Simulation summary

We ran rev-vdW-DF2 on MoReS₄ [P-6m2] and found that its magnetization M is 0.05 μ_B/atom. When Co₄Al₃Ge [Pmmm] (-3% [001] uniaxial strain, lateral dimensions fixed) is calculated with PBEsol, the magnetization M is 0.15 μ_B/atom. We ran MS-PBEl on MgVSe2 [C2/m] and found that its magnetization M is 0.00 μ_B/atom. We ran LDA on CoPtBr₆ [C2/m] (AFM, alternating (010) planes) and found that its magnetization M is 0.00 μ_B/atom. When Mn₂PbAl [P4/mmm] is calculated with HSE03 (remark: doubtful: the cells may differ in a second way, such as a distortion that only some of them made, so their differences needn't come from the stated change), the magnetization M is 1.94 μ_B/atom. In experiments on unstrained CoPt (P4/mmm), the net moment is 1.2 μB/atom. We ran HSE06 on fct CoPt (+1% [001] uniaxial strain, lateral dimensions fixed) and found that its magnetization M is 1.26 μ_B/atom. When BiIn₂FeO₆ [R3] is calculated with PBEsol+SOC (remark: not the ground state), the magnetization M is 0.50 μ_B/atom. We ran PBEsol on UPd2Al3 [P6/mmm] (remark: not the ground state) and found that its magnetization M is 0.36 μ_B/atom. When TiAu₅As [P4/mmm] is calculated with vdW-DF-C09, the magnetization M is 0.06 μ_B/atom. When Pt₄Mn₃Fe [I4/mmm] is calculated with r2SCAN (remark: not the ground state), the magnetization M is 2.16 μ_B/atom. We ran HSE06 on TiHf₂VO₈ [C222] (lattice fixed to that of TiHf₂NbO₈) and found that its magnetization M is 0.08 μ_B/atom. We ran MS-B86bl on β-cobalt tetraborate (AFM, alternating (001) planes) and found that its magnetization M is 0.00 μ_B/atom.